DFT results

Crystal & Space group & Case & experimental value & Method & Calculated band gap [eV] \\
\hline
ordered In0.5Ga1.5O3 & Cm, no. 8 & - & In0.5Ga1.5O3 (alloy): band gap 4.55 eV (PLD film) & LDA & 1.81 \\
wurtzite zinc sulphide & P6_3mc, no. 186 & (10-10)-plane biaxial strain: +2%, cell clamped out of plane & unstrained ZnS (2H, P63mc): band gap 3.91 eV (2 K, gap at Gamma) & HSE06@PBE & 2.94 \\
strontium cadmium arsenide SrCd2As2 & P-3m1, no. 164 & constrained to the BaCd2As2 lattice & - & PBEsol & 0.00 \\
TlInClBr & P4mm & +2% uniaxial strain along [001] & - & SCAN & 2.19 \\
ZrTi3Si3Ge & Pm & +3.6% biaxial strain in the (001) plane, other dimensions held & - & PBEsol & 0.00 \\
Ti-Ta-Co compound TiTaCo6 & P4/mmm, no. 123 & +1.2% uniaxial strain parallel to [100] & - & SCAN & 0.00 \\
Hf3Ge2 & P4/mbm & - & band gap 0 eV (metallic, no gap) & MS2 & 0.00 \\
ZrTiN2I2 & Pmm2 & - & - & r2SCAN+rVV10 & 0.72 \\